DFT results

crystal, space group, system, measured, method, remark, maximum zone-center phonon frequency (no LO-TO splitting) [cm-1]
In4GaP5, #82, "-4.5% [100] uniaxial strain, lateral dimensions fixed", -, DFT (PBEsol), without LO-TO splitting, 376
Al2SiO5, #63, lattice parameters set to Al2TiO5 values, -, r²SCAN+D3(BJ), without LO-TO splitting, 903
CaLa2Zn, #123, -0.8% equibiaxial strain in (100), -, DFT (PBEsol), without LO-TO splitting, 144
NbPdSi, I4mm, -, -, DFT (PBEsol), without LO-TO splitting, 343
FeGa2Si, P63/mmc, -2.4% biaxial strain in the (0001) plane, -, DFT (r2SCAN), without LO-TO splitting, 434
V3Al, #123, -1.6% equibiaxial strain in (100), -, hybrid DFT (HSE06), without LO-TO splitting, 349
Ni3Zn, #221, -, -, hybrid DFT (HSE06), without LO-TO splitting, 276
Fe3PdN, Pm-3m, -, -, PET-OMat-S (machine-learned potential), without LO-TO splitting, 567
spinel CdIn2O4, Fd-3m, "+1% uniaxial strain along [001], other dimensions held", -, DFT (r2SCAN), without LO-TO splitting, 593
wurtzite cadmium monoxide, -, -, "CdO (rocksalt, Fm-3m): highest zone-centre phonon 262 cm⁻¹ (infrared measurements)", SOGGA, without LO-TO splitting, 431
B19 VPt, #51, -, -, hybrid DFT (HSE06), without LO-TO splitting, 253
HgZn3S2Te2, P3m1, -, -, SG4, without LO-TO splitting, 311